First-principles data

PBEsol run on Zr3Ti3C2N4 (space group Pmm2, orthorhombic) finished: E_f = -1.59 eV per atom
r2SCAN+rVV10 run on Pb3Hg3S4Te2 (space group P3m1, trigonal) finished: E_f = -0.27 eV per atom
r2SCAN run on CdTiGa2 (space group P4/mmm, tetragonal) finished: E_f = -0.25 eV per atom
PBEsol run on BaGdGe2 (space group Cmcm) finished: E_f = -0.76 eV per atom
PBEsol run on CrHg3 (space group I4/mmm, tetragonal) (remark: not the ground state) finished: E_f = 0.32 eV per atom
PBEsol run on GaAlO3 (space group Cmcm, orthorhombic) finished: E_f = -2.25 eV per atom
SevenNet-0 (machine-learned potential) run on Ba2SrSn3O9 (space group Cmmm, orthorhombic) finished: E_f = -2.22 eV per atom
PBEsol run on TaPd3 (space group Pmmn, orthorhombic) finished: E_f = -0.51 eV per atom [observed: TaPd3 (I4/mmm): formation enthalpy = -144.4 kJ/mol, or -0.3742 eV/atom (direct synthesis calorimetry at 1473 K)]
PBEsol run on BaNa2GeSSe3 (space group P1, triclinic) (remark: doubtful: it relaxed to a cell whose proportions differ from the given one's by over 8%) finished: E_f = -1.12 eV per atom
PET-OMat-S (machine-learned potential) run on In2BiSe (space group P4/mmm, tetragonal) finished: E_f = -0.18 eV per atom
HSE06 run on Rh2SiAs (space group Pmc21) finished: E_f = -0.91 eV per atom
LDA run on K5PdAgO2 (space group P4/mmm) (remark: doubtful: it includes the strain energy of another functional's geometry) finished: E_f = -0.72 eV per atom
PET-MAD-S 1.6 (machine-learned potential) run on MgCd2Y3Au2Ag (space group Amm2, orthorhombic), Amm2 order with 33% unlike pairs finished: E_f = -0.64 eV per atom
PBEsol run on FeNi5 (space group P-62m, hexagonal) finished: E_f = -0.04 eV per atom
PBEsol run on RbNa2MnO4 (space group I-4, tetragonal) finished: E_f = -1.66 eV per atom
PET-OMat-S (machine-learned potential) run on LaIr2AsSi (space group I4mm, tetragonal) finished: E_f = -0.88 eV per atom
PET-OMat-S (machine-learned potential) run on PrPtPdMg (space group P6_3mc, hexagonal) finished: E_f = -0.88 eV per atom
SevenNet-0 (machine-learned potential) run on La4Ni6Pt2SiGe7 (space group I-42m, tetragonal) finished: E_f = -0.80 eV per atom
r2SCAN run on Nb2Co2GaBi (space group I-42d, tetragonal) finished: E_f = -0.19 eV per atom
OFR2 run on Co3Ni5B8 (space group Cm, monoclinic) (remark: doubtful: it includes the strain energy of another functional's geometry) finished: E_f = -0.30 eV per atom
MACE-MPA-0 (machine-learned potential) run on HfPdNiGa (space group F-43m) finished: E_f = -0.61 eV per atom
PET-MAD-S 1.6 (machine-learned potential) run on Te2Se (space group P6_3mc, hexagonal), started as P63mc (remark: doubtful: it includes the strain energy of another functional's geometry) finished: E_f = 0.03 eV per atom
rMS-RPBEl run on PtAuBi2 (space group P-3m1, trigonal) finished: E_f = -0.20 eV per atom
RPA@r2SCAN run on MgSiN2 (space group Cm, monoclinic) finished: E_f = -1.17 eV per atom
PET-MAD-S 1.6 (machine-learned potential) run on HgSnAs2 (space group Cm, monoclinic) finished: E_f = -0.01 eV per atom
SevenNet-0 (machine-learned potential) run on LuF3 (space group P63/mmc) finished: E_f = -4.01 eV per atom [observed: LuF3 (orthorhombic, Pnma): formation enthalpy = -1701 kJ/mol]
PBEsol run on cubic CaRuO3 (remark: doubtful) finished: E_f = -1.75 eV per atom
WC run on In2Al4N5As (space group P3m1) (remark: doubtful: it includes the strain energy of another functional's geometry) finished: E_f = -0.66 eV per atom
PET-MAD-S 1.6 (machine-learned potential) run on Zn4SSe2Te (space group R3m, rhombohedral) finished: E_f = -0.80 eV per atom
PET-MAD-S 1.6+D3(BJ) (machine-learned potential) run on ZrICl (space group P1, triclinic), P1 order finished: E_f = -1.60 eV per atom
r2SCAN run on CrCo2PtN (space group P4/mmm, tetragonal) (remark: doubtful) finished: E_f = -0.20 eV per atom
RPA@r2SCAN run on ScPd2Sb (space group Fm-3m, cubic) finished: E_f = -0.90 eV per atom